Simulation summary

r2SCAN predicts that D024 Pd₃Zr has an average volume per atom of 16.0 Å3/atom. In the lab, it shows a volume of 15.74 Å³/atom (diffraction).
rSCAN predicts that FrLi2AgS2 (C2/m) has an average volume per atom of 33.1 Å3/atom.
r²SCAN+D3(BJ) predicts that ordered In₀.₂₅Ga₀.₇₅Se (P2/m) has an average volume per atom of 25.9 Å3/atom.
revPBE0 predicts that ordered Ge₁.₅Si₁.₅N₄ (Cc) has an average volume per atom of 11.5 Å3/atom.
PBEsol gives ordered Ga₀.₂In₀.₈P₀.₄Sb₀.₆ (Cm) an average volume per atom of 29.6 Å3/atom.
r²SCAN50 predicts that C₃CoN₂PSr₃ (Pm) has an average volume per atom of 18.9 Å3/atom.
SevenNet-0 (machine-learned potential) gives AgPtCu10 (I4/mmm) an average volume per atom of 12.7 Å3/atom.
vdW-DF-C09 predicts that ordered AlP₀.₅Sb₀.₅ (Pmn2₁) has an average volume per atom of 24.9 Å3/atom.